How well do first-principles methods describe alpha-Ti3SiC2?

Mean speed of sound: calculated: r2SCAN 6.32 km/s | measured: 6.2 km/s (polycrystal)
Young's modulus: calculated: PBEsol 360 GPa; MS2 363 GPa; optB88-vdW 330 GPa; optB86b-vdW 344 GPa; LAK 360 GPa; PBE+D3 365 GPa; revPBE 324 GPa; vdW-DF2 285 GPa; PBE0 385 GPa; LDA 373 GPa; r2SCAN 354 GPa; HSE06 379 GPa; rev-vdW-DF2 343 GPa; PBE 334 GPa | measured: 340 GPa (298 K); 339 GPa (polycrystal); 330 GPa (polycrystal)
Resistivity at 300 K: calculated: r2SCAN 18.94 μΩ cm; PBEsol 15.53 μΩ cm; phonons alone in r2SCAN, at 300 K 18.8 μΩ cm | measured: 22 μΩ cm; 22.2 μΩ cm (ceramic); 23 μΩ cm (300 K)
Debye temperature: calculated: B3LYP 802 K; r2SCAN0 865 K; r2SCAN 822 K; LDA 835 K; PET-OMAD-S (machine-learned potential) 774.2 K; HSE06 849 K; r2SCAN+rVV10 828 K; HSE06+D3 891 K; revPBE 788 K; PBEsol 822 K; RPBE 784 K; PBE0 856 K; MS2 832 K; PBE 799 K | measured: 813 K (polycrystal, from elastic constants, resonant ultrasound spectroscopy)
Volume: calculated: RPBE 12.31 Å³/atom; PBE0 11.78 Å³/atom; SevenNet-l3i5 (machine-learned potential) 12.1 Å³/atom; HSEsol 11.59 Å³/atom; r2SCAN 12.01 Å³/atom; optB86b-vdW 11.94 Å³/atom; LDA 11.46 Å³/atom; WC 11.8 Å³/atom; HSE06+D3 11.33 Å³/atom; HSE06 11.81 Å³/atom; MACE-MPA-0 (machine-learned potential) 12.03 Å³/atom; SCAN+rVV10 11.95 Å³/atom; BEEF-vdW 12.04 Å³/atom; PBEsol 11.74 Å³/atom | measured: 11.89 Å³/atom (diffraction); 11.96 Å³/atom (diffraction); 12.06 Å³/atom (diffraction)
Longitudinal speed of sound: calculated: PBE 9.09 km/s; revPBE 9 km/s; BLYP 8.72 km/s; vdW-DF-cx 9.24 km/s; r2SCAN+rVV10 9.36 km/s; MS2 9.4 km/s; revTPSS 9.31 km/s; LDA 9.37 km/s; r2SCAN+D3 9.42 km/s; RPBE 8.96 km/s; r2SCAN 9.31 km/s; PBEsol 9.27 km/s; vdW-DF3-opt2 9.18 km/s; optB88-vdW 9.05 km/s | measured: 9000 m/s, or 9 km/s; 9.185 km/s (polycrystal, resonant ultrasound spectroscopy); 9100 m/s, or 9.1 km/s (312 MAX phase)